Computed values

## MnGeO2 (#99)
rev-vdW-DF2 results
net spin moment: 0.92 μB/atom

## ordered In0.4Al0.6N (#160), -1% biaxial strain in the (0001) plane
PBEsol results
electron effective mass: 0.17 m₀

## ordered W0.75Mo0.25Se2 (#187), at 2 GPa
GFN1-xTB (tight binding) results
electron effective mass: 0.74 m₀

## OsCdBa2O6 (#225)
PBE results
D(E) averaged from about 0.2 eV below to about 0.2 eV above EF: 0.502 states/eV per atom
DOS spin polarization near EF: 98.98 %
max. atomic spin moment ms: 0.853 μ_B

## Al4P2AsSb (#111), -1.2% uniaxial strain along [110]
PBE+D3 results
mean atomic volume: 23.5 A^3/atom

## TiSiO4 (titanium orthosilicate) (#13), at 8 GPa
MS2 results
remark: doubtful
direction-averaged hole mass mh (harmonic mean): 1.623 m₀

## D022 tantalum trialuminide, +1% uniaxial strain along [001]
PBE results
remark: without LO-TO splitting
highest Γ-point phonon frequency: 350 cm⁻¹

## VWS4, ultrathin sheet, on the lattice of WMoS4
LDA results
workfunction: 6.19 eV

## SrO2 (strontium peroxide) (#139)
HSE06 results
computed band gap Eg: 4.68 eV

## Rh2O3(II)-type indium oxide
HSE06@PBE results
computed min. direct gap: 2.447 eV
experiment: In2O3 (cubic bixbyite, Ia-3): band gap 2.7 eV (single crystal, photoemission)

## RuNiSi2 (P4/mmm), at 1.5 GPa
PBEsol results
remark: without LO-TO splitting
highest Γ-point phonon frequency: 455 cm⁻¹

## ordered Sn0.25Ge0.75O2 (#3), -2% uniaxial strain along [001]
r2SCAN results
mean atomic volume: 9.8 A^3/atom

## SnGe2Si3N8 (Pm), -2.4% biaxial strain in the (001) plane
PBEsol results
distance from nitrogen to the furthest atom in its first coordination sphere: 2.020 Å
out-of-plane strain ε⊥ for the (001) orientation: 1.591 %

## Co9NbTaTi (#99), +0.8% biaxial strain in the (100) plane
PBE results
cell length c: 10.91 Å
density ρ: 9.924 g/cm³
⟨dNN⟩: 2.543 Å
minimum first-shell distance around Ta: 2.557 Å
distance from tantalum to the furthest atom in its first coordination sphere: 2.597 Å
out-of-plane strain ε⊥ for the (100) orientation: -0.765 %

## FeSi-type osmium monosilicide, -2% biaxial strain in the (111) plane
MACE-MPA-0 (machine-learned potential) results
lowest zone-centre optic mode frequency (negative when imaginary): 89.44 cm⁻¹

## MgAl2S4 (magnesium thioaluminate) (#227), +0.5% biaxial strain in the (001) plane
PBEsol results
mean atomic volume: 18.8 A^3/atom
experiment: unstrained MgAl2S4 (Pnma): volume 19.10 Å³/atom (diffraction)

## BaSrTi2O6 (BST50) (#38), -4.5% uniaxial strain along [001]
PET-OMAD-S+D3(BJ) (machine-learned potential) results
mean atomic volume: 11.6 A^3/atom

## ordered Mg0.5Zn2.5As2 (#111)
PET-OMAD-S (machine-learned potential) results
mean atomic volume: 20.5 A^3/atom

## RuAsBr (#187), on the lattice of MoAsBr
rev-vdW-DF2 results
⟨dNN⟩: 2.586 Å
Ru-site bond length averaged over the 6 nearest neighbours: 2.586 Å

## HfVS4, sheet, -1.6% uniaxial strain in its plane, at right angles to a shortest lattice vector
PBE results
net spin moment: 0.17 μB/atom

## wurtzite InN (P63mc)
PBEsol results
unit cell dimension a: 3.531 Å
cell length c: 5.703 Å
density ρ: 6.947 g/cm³
⟨dNN⟩: 2.152 Å
minimum distance from In to any other atom: 2.152 Å
experiment: a = 3.54, c = 5.71 Å (wurtzite), density 6.81 g/cm³ (298 K)

## BiCuAg2 (#156)
BLYP results
remark: doubtful: it includes the strain energy of another functional's geometry
E_f: 0.27 eV atom⁻¹

## WTiLi2O6 (#146), at 9 GPa
PBE results
mean atomic volume: 10.0 A^3/atom

## GaCu2ScO4 (#164)
SevenNet-l3i5+D3(BJ) (machine-learned potential) results
bulk modulus: 155 GPa